Calculated properties

hcp Zn, P = 6 GPa | DFT (PBEsol) | V/N: 13 Å³/atom [expt.: Zn (P63/mmc) at ambient pressure: volume 15.21 Å³/atom (diffraction)]
S<sub>5</sub>SbTa (Pm, No. 6) | AM05 (remark: doubtful: it includes the strain energy of another functional's geometry) | ΔE<sub>f</sub>: -0.3 eV/atom
tetrataenite (FeNi) | DFT (PBEsol) | ΔE<sub>f</sub>: -0.1 eV/atom
ordered Ta<sub>0.8</sub>Nb<sub>0.2</sub>C (C2/m, No. 12) | PET-OMAD-S (machine-learned potential) | V/N: 11 Å³/atom
BaO<sub>6</sub>PbTi<sub>2</sub> (Amm2, No. 38) | DFT (r2SCAN) | D<sub>calc</sub>: 6.950 g/cm³ | nearest-neighbor distance averaged over all atoms: 2.019 Å | a: 7.855 Å | b: 5.672 Å | c lattice constant: 5.752 Å | ⟨d⟩ from the Ti site to its 6 NNs: 2.011 Å
O<sub>6</sub>ReScSr<sub>2</sub> (Fm-3m, No. 225), +0.75% biaxial strain parallel to (001) | optB86b-vdW (remark: doubtful) | spin polarisation in the vicinity of the Fermi level: 25.84 % | maximum local spin moment: 0.545 μ_B
wurtzite AlN (P63mc) | WC | theoretical minimum direct band gap: 4.112 eV [expt.: band gap 6.2 eV (2H, direct)]
CdSSeZn (P3m1, No. 156), +1% biaxial strain parallel to (0001) | GW (G0W0 from LDA) | theoretical energy band gap: 1.8 eV [expt.: Cd0.5Zn0.5S0.5Se0.5 (wurtzite, P63mc): band gap 2.45 eV (film, 300 K, optical transmission)]